Computed values

Task: estimate the r²SCAN+rVV10 result for Hf1 Si2 (space group P6₂22).
Answer: average volume per atom 15.9 A^3/atom
Measurements on Hf1 Si2 (Cmcm) find a volume of 16.23 Å³/atom (diffraction).

Q: What does GGA-PBEsol give for Ba2Sb (space group I4/mmm) (remark: doubtful)?
A: The density of electronic states g(E) within roughly 0.2 eV on either side of the Fermi level is 0.691 states/eV per atom.

Q: What does rMS-RPBEl give for Au1 Mg2 Ni1 (space group P4/mmm)?
A: The density of electronic states g(E) within roughly 0.2 eV on either side of the Fermi level is 0.477 states/eV per atom and the mean Fermi velocity ⟨v_F⟩ is 6.791 10⁵ m/s.

Task: estimate the GAM result for Cs1 F6 Rh1 (space group R3̄).
Answer: net magnetization 0.25 Bohr magnetons per atom

Q: What does r²SCAN give for TaAu5 (space group P-62m)?
A: The ρ_0λ along c is 18.49 10⁻¹⁶ Ω m².

Q: What does CHGNet 0.3.0 (machine-learned potential) give for tetragonal YC2 (space group I4/mmm) (+2% uniaxial strain along [110]) (remark: without LO-TO splitting)?
A: The ω_max(Γ) is 1643 1/cm.

Task: estimate the HSE result for Au1 Bi1 S2 (space group R3̄m) (+0.75% (0001) biaxial strain).
Answer: calculated E_g (direct) 2.258 eV, energy difference ΔE with respect to the unstrained lattice 0.541 meV per atom and mean in-plane stress (negative in compression) 0.400 GPa

Task: estimate the r²SCAN result for Ga3 La1 Rh1 (space group Fmm2).
Answer: average volume per atom 19.8 A^3/atom

Q: What does r²SCAN give for SrCaZrPbO6 (space group R3) (+1.6% uniaxial strain along [1-100])?
A: The energy difference ΔE with respect to the unstrained lattice is 2.031 meV per atom and the tension-positive uniaxial stress is 2.895 GPa.

Q: What does SevenNet-0 (machine-learned potential) give for Ir1 Ni1 V1 (space group P6₃/mmc)?
A: The VRH shear modulus G is 55.18 GPa, the E_VRH is 152.3 GPa, the elastic stiffness c11 is 285.1 GPa, the elastic stiffness c12 is 193.9 GPa, the elastic stiffness c13 is 124.3 GPa and the elastic stiffness c33 is 464.6 GPa.

Task: estimate the HSE result for xenotime-type ScAsO₄.
Answer: volumetric mass density 4.382 g/cm3, average nearest-neighbour interatomic distance 1.764 angstrom, a-axis lattice constant 6.744 angstrom, lattice parameter c 6.128 angstrom and average distance from the As site to its 4 nearest neighbors 1.686 angstrom
Measurements on ScAsO4 (I41/amd) find a = 6.71, c = 6.113 Å (zircon).

Task: estimate the HSE result for Cd1 Hg1 Te4 Zn2 (space group Cm).
Answer: average volume per atom 32.0 A^3/atom

Task: estimate the GGA-PBEsol result for S1 Se2 Te1 Zn4 (space group Cmmm).
Answer: lowest zone-center optical phonon frequency (negative if imaginary) -65.74 1/cm

Q: What does r²SCAN give for Ni1 Pt1 (space group R3̄m) (+0.5% (112̄0) biaxial strain)?
A: The lattice parameter c is 12.78 angstrom, the volumetric mass density is 15.65 g/cm3, the average nearest-neighbour interatomic distance is 2.638 angstrom, the minimum distance from Ni to its nearest neighbors is 2.638 angstrom, the longest Ni bond length in the first coordination shell is 2.707 angstrom and the perpendicular strain ε_⊥ along the (112̄0) normal is -0.364 %.

Q: What does GGA-PBEsol give for Ga1 N2 Y1 (space group P4̄m2)?
A: The static ε_r is 13.5.

Q: What does AM05 give for Mg2ZnCdTe4 (space group Pm) (+2.4% biaxial strain in the (001) plane)?
A: The energy difference ΔE with respect to the unstrained lattice is 6.715 meV per atom and the mean in-plane stress (negative in compression) is 1.350 GPa.